Calculated properties

According to PET-OMAD-S (machine-learned potential), Sr3P4 (Fdd2) (+4.5% uniaxial strain along [001]) has an energy relative to the unstrained cell of 10.68 meV/atom and a uniaxial stress, positive in tension of 2.850 GPa.
According to MEAM (force field), CoNiAl2 (P4/mmm) (at 12 GPa) (remark: doubtful: it relaxed to a cell whose proportions differ from the given one's by over 8%) has a lowest optical phonon at the zone centre (negative if imaginary) of 159.9 cm⁻¹.
At the PET-OMat-S (machine-learned potential) level, SrMg2Bi2 (P-3m1) (on the lattice of CaMg2Bi2) shows a bulk modulus of 44 GPa.
According to DFT-PBEsol, a sheet of In3GaSe4 (+4% biaxial strain in its plane) has an energy relative to the unstrained cell of 22.31 meV/atom and a mean in-plane stress, positive in tension of 2.498 N/m.
At the GFN1-xTB (tight binding) level, ordered WS1.75Se0.25 (Pm) ((001) biaxial strain, ε = -0.8%) shows a theoretical smallest direct gap of 1.865 eV.
According to DFT-PBE, TiO2 (Fd-3m) (at 4.5 GPa) has a static dielectric constant of 6.6. When TiO2 (phase not stated) at ambient pressure is measured, the static permittivity is 90 (ceramic, typical value, at 60 Hz).
According to DFT-r2SCAN, ilmenite-type MgGeO3 (R-3) has a theoretical band gap of 4.67 eV. Measurements on MgGeO3 (Pbca) find an optical gap of 5.68 eV (polycrystal, 295 K, diffuse reflectance).
At the DFT-PBE level, Ca2Ni4Ag3 (Cmcm) shows a lattice constant a of 9.586 Å, a lattice constant b of 5.208 Å and a lattice constant c of 12.87 Å.
According to DFT-PBE, a freestanding sheet of ordered W0.5Mo0.5O3 (+1.5% uniaxial strain along the shortest lattice vector, other dimensions fixed) (remark: doubtful) has an ionization potential of 8.11 eV.
At the DFT-PBE level, In7P6As (Imm2) shows a longest distance from P to its first shell of neighbours of 2.587 Å.
According to PBE+U, EuB2S4 (P2_1/c) has a formation energy of -1.22 eV per atom.
At the DFT-r2SCAN level, BaCaMg4P4 (P2/m) ((100) biaxial strain, ε = +1%) shows a mean electron effective mass of 0.39 electron masses.